crystal, symmetry, system, functional, remark, theoretical E_gap [eV], lab value
Ge6SSe2Te3, C2/m, at 1 GPa, DFT-r2SCAN, -, 0.20, -
In2Ga4P3Sb3, P3m1, -, DFT-r2SCAN, -, 0.00, -
ordered W0.25Mo0.75Se2, P-6m2, -1% biaxial strain parallel to (0001), GW (G0W0 from r2SCAN), -, 1.34, -
Cd4HgTe2Se3, Cm, +3% biaxial strain in the (100) plane, B1WC, doubtful, 0.39, -
NaCl-type gallium telluride, -, under 6 GPa pressure, DFT-r2SCAN, -, 0.00, "GaTe (monoclinic layered, C2/m) at ambient pressure: band gap = 1.66 eV (photoluminescence)"
calcium disulfide, P-3m1, -, HSE06+D3(BJ), -, 0.00, -
Al3 Cr1 Ni2, P4/mmm, +1% biaxial strain parallel to (001), DFT-PBEsol, not the ground state, 0.00, -
V3NbW2Ag2, Pmm2, at 3 GPa, DFT-HSE06, -, 0.00, -
Si1 Ta1 V1, P4/nmm, -, PBEsol+DMFT, -, 0.00, -
Au2AsSe, R-3m, on the lattice of Au2SbSe, HSE12s, -, 0.00, -
Rb3ClBr2, P-3m1, -, DFT-HSE06, -, 5.48, -
InCuO, P21/m, -, DFT (LDA), -, 0.00, -
ordered CaBiO2I0.25Br0.75, Cm, -, DFT-PBEsol, -, 3.06, -
Mg2 N4 P1 V1, Fmm2, -, DFT-HSE06, doubtful, 1.39, -
Cr3Ir, Immm, -, DFT-r2SCAN, -, 0.00, "Cr3Ir (Pm-3n): band gap = 0 eV (a metal, no gap)"
C24H28N2O4, C2/c, at 1 GPa, HSE06+D3(BJ), -, 2.28, -